Q: What does GGA-PBEsol give for lutetium orthotantalate (space group P2/c) (remark: doubtful: it relaxed to a cell whose proportions differ from the given one's by over 8%)?
A: The calculated smallest direct gap is 4.253 eV.

Q: What does GGA-PBEsol give for Mg2SiMoO7 (space group Cm)?
A: The calculated smallest direct gap is 2.614 eV.

Task: estimate the GGA-PBE result for GeSiO4 (space group I41md) (on the lattice of SnSiO4).
Answer: calculated smallest direct gap 0.861 eV

Experimentally, K3Sb (Fm-3m) has a band gap of 1.4 eV (cubic, p-type).
Q: What does HSE give for cubic tripotassium antimonide?
A: The calculated smallest direct gap is 1.477 eV.

Task: estimate the DFT-LDA result for Sn2SiGeO8 (space group Cmmm) (at 2 GPa).
Answer: calculated smallest direct gap 1.270 eV

Task: estimate the r2SCAN+rVV10 result for SrSnS3 (space group Pnma) (+1.5% uniaxial strain along [100]).
Answer: calculated smallest direct gap 1.364 eV

Task: estimate the HSE06@PBE result for Rb2KTaO8 (space group I-42m).
Answer: calculated smallest direct gap 5.732 eV

Q: What does GGA-PBEsol give for SnSiO4 (space group C2221) (+2% biaxial strain in the (001) plane)?
A: The calculated smallest direct gap is 3.038 eV.

Q: What does GGA-PBE give for Ge2SiN4 (space group Cc) (at 16 GPa)?
A: The calculated smallest direct gap is 3.415 eV.

In the lab, SnSe (orthorhombic (GeS-type, Pnma)) shows a smallest direct gap of 1.07 eV (single crystal, 20 K, photoreflectance).
Q: What does RPBE give for rock-salt stannous selenide (remark: doubtful: the k-points may have missed a band edge, or a crossing of bands)?
A: The calculated smallest direct gap is 0.410 eV.

Task: estimate the HSE result for a freestanding sheet of Sn3GeS8 (+3% uniaxial strain along a shortest lattice vector, other dimensions held).
Answer: calculated smallest direct gap 2.079 eV

Task: estimate the SCAN result for In2GaAlAs4 (space group P-4m2).
Answer: calculated smallest direct gap 0.579 eV

Task: estimate the PBE0@PBE result for Mo2S3Se (space group P3m1).
Answer: calculated smallest direct gap 2.529 eV

Q: What does SCAN give for Zr3TiO8 (space group Amm2) (-0.5% uniaxial strain along [100])?
A: The calculated smallest direct gap is 3.217 eV.

Q: What does revTPSS give for scandium orthotantalate (space group Cmc21)?
A: The calculated smallest direct gap is 3.512 eV.

Task: estimate the r²SCAN result for lead zirconate titanate 50/50 (space group Amm2).
Answer: calculated smallest direct gap 2.602 eV

Task: estimate the PW91 result for La4Se3S2O2 (space group Amm2).
Answer: calculated smallest direct gap 0.995 eV

Q: What does PBE0@PBE give for Sn3CdO4 (space group Cm)?
A: The calculated smallest direct gap is 2.268 eV.

In experiments on InGaO3 (β-Ga2O3 type, C2/m) at ambient pressure, the band gap is 3.3 eV (approximate).
Task: estimate the HSE06@PBE result for InGaO3 (space group C2/m) (at 8 GPa).
Answer: calculated smallest direct gap 3.361 eV

Task: estimate the GW (G₀W₀@PBE) result for CsRbFCl (space group P4mm) (+1.5% uniaxial strain along [110]).
Answer: calculated smallest direct gap 7.632 eV

Q: What does HSE give for NaAuBr3 (space group C2/m) (+3.38% shear strain between [001] and [010]) (remark: doubtful: the step to a band edge, which was taken from another method's bands, may not hold here)?
A: The calculated smallest direct gap is 0.806 eV.

Task: estimate the HSE06@PBE result for Rb2PtS2 (space group Immm) (-1.5% biaxial strain in the (001) plane).
Answer: calculated smallest direct gap 3.018 eV

Task: estimate the DFT-LDA result for NaLi5P2 (space group P3m1).
Answer: calculated smallest direct gap 1.613 eV

Q: What does DFT-LDA give for HgCd3S2Se2 (space group P3m1) (+2% biaxial strain in the (0001) plane) (remark: doubtful: the gap is so narrow that the bands may be crossed or inverted)?
A: The calculated smallest direct gap is 0.063 eV.